Simulation summary

Li₃W₄O₁₂ (space group Im3̄m, no. 229) was studied in DFT-PBEsol, where its mean atomic volume equals 11.9 A^3/atom.

Within DFT-PBE, rhombohedral lanthanum oxide fluoride is found to have a mean atomic volume of 16.2 A^3/atom. In the lab, it shows a volume of 15.96 Å³/atom (diffraction).

MgZn₂O₃ (space group P3m1, no. 156) (biaxially strained by +1.5% in the (101̄0) plane) was studied in DFT-PBEsol, where its mean atomic volume equals 12.0 A^3/atom.

Within PET-OMAD-S+D3(BJ) (machine-learned potential), Sb2SeTe2 (space group C2/m) (+0.5% biaxial strain in the (001) plane) is found to have a mean atomic volume of 28.0 A^3/atom. As measured, unstrained Sb2SeTe2 (R-3m) has a volume of 30.32 Å³/atom (302 K, diffraction).

Within PET-MAD-S 1.6+D3(BJ) (machine-learned potential), alpha-CsPbI3 (space group Pm-3m) is found to have a mean atomic volume of 50.0 A^3/atom. Experiment gives CsPbI3 (Pnma) a volume of 44.51 Å³/atom (295 K, diffraction).

W₂MoReSe₈ (space group P3m1, no. 156) (-1% [11̄00] uniaxial strain) was studied in PBE+D3(BJ), where its mean atomic volume equals 19.5 A^3/atom.

ZrNbSi₂ (space group Pmmm, no. 47) was studied in DFT-PBE, where its mean atomic volume equals 17.1 A^3/atom.

Within DFT (LDA), Ga3NSb2 (space group P3m1) is found to have a mean atomic volume of 22.3 A^3/atom.

Within DFT-PBE, ordered TiGe₀.₅Si₁.₅ (space group C222, no. 21) is found to have a mean atomic volume of 14.7 A^3/atom.

LiSr₃TaO₆ (space group R3̄c, no. 167) was studied in PW91, where its mean atomic volume equals 14.4 A^3/atom.

Within DFT-PBE, Ho₂Rh₆Co₆P₇ (space group P3̄, no. 147) is found to have a mean atomic volume of 13.5 A^3/atom.

Within DFT-PBEsol, ordered PbS₀.₇₅Se₀.₂₅ (space group Pmmm, no. 47) (biaxially strained by -2.4% in the (001) plane) is found to have a mean atomic volume of 25.6 A^3/atom.

Within DFT-PBE, Sr₂HfSnO₆ (space group P4/mmm, no. 123) is found to have a mean atomic volume of 14.2 A^3/atom.

Within rev-vdW-DF2, ordered SnS₀.₅Se₀.₅ (space group Pmn2₁, no. 31) is found to have a mean atomic volume of 26.0 A^3/atom.

Within DFT-PBE, alpha-quartz silicon dioxide (biaxially strained by -1.5% in the (0001) plane) is found to have a mean atomic volume of 13.0 A^3/atom. Experiment gives unstrained SiO2 (P3221) a volume of 12.55 Å³/atom (diffraction).

ordered Cd₀.₅Zn₀.₅Se₀.₅Te₀.₅ (space group P3m1, no. 156) (+0.8% [112̄0] uniaxial strain) was studied in DFT-PBEsol, where its mean atomic volume equals 28.2 A^3/atom.